DFT results

We ran PBEsol on AlMn₂Nb (Fm3̄m) and found that its site magnetic moment (max.) is 1.14 μ_B, its magnetic polarization J is 0.45 T, its magnitude of the spin polarisation P at the Fermi energy is 97 % and its lowest energy among non-FM spin configurations, referenced to FM is 54 meV per magnetic atom.

When La3CuO5 (P1) is calculated with r2SCAN, the calculated Eg is 2.64 eV.

We ran r2SCAN on C₂Ni₂Sr (Pm) and found that its volume per atom is 13.3 A^3/atom.

Measurements on Bi2O3 (P-421c) find a volume of 16.88 Å³/atom (diffraction). We ran r2SCAN on Bi₂O₃ (Cm) and found that its volume per atom is 15.8 A^3/atom.

When Zr5Bi2As (Pnma) (no spin) is calculated with r2SCAN+rVV10, the calculated Eg is 0.00 eV.

We ran r2SCAN+U on MgV3O8 (P21/c) (remark: the magnetic order is undecided) and found that its site magnetic moment (max.) is 0.70 μ_B, its magnetic polarization J is 0.08 T and its lowest energy among non-FM spin configurations, referenced to FM is 0.0 meV per magnetic atom.

When Mg2(BO3)(OH) (P21) is calculated with r2SCAN+rVV10, the calculated Eg is 4.80 eV.

We ran r2SCAN on Co₂CuGe₃ (C2/m) and found that its volume per atom is 13.5 A^3/atom.

We ran r2SCAN+rVV10 on GaGe₂InTe (C222₁) and found that its calculated Eg is 0.05 eV.

When BaLa₂MoO₆ (P2₁) (double counting: following, bands: pbesol, kelvin: 600) is calculated with PBEsol+DMFT at 600 K, the magnetic-ion share of the DOS at whichever edge of that gap has the smaller share is 72 %.

We ran PBEsol+DMFT at 600 K with J = 0.2 eV and a fixed double counting, paramagnetic on In₂S₆Ti₂V (P3̄1m) (j: 0.2, double counting: fixed, bands: pbesol, kelvin: 600) and found that its DMFT spectral gap in the paramagnetic state is 0.0 eV, its ratio of the DMFT effective mass to the band mass is 1.75, its DMFT-calculated electronic heat capacity coefficient per f.u. is 46.9 mJ/(mol K²), its DMFT long-time local moment along one axis in the paramagnetic state, maximum over sites is 1.04 μ_B and its maximum instantaneous local moment along a single axis (DMFT) is 1.86 μ_B.

We ran r2SCAN on YZn2MoO6 (P1) (remark: the magnetic order is undecided) and found that its site magnetic moment (max.) is 0.48 μ_B, its magnetic polarization J is 0.00 T and its lowest energy among non-FM spin configurations, referenced to FM is -1 meV per magnetic atom.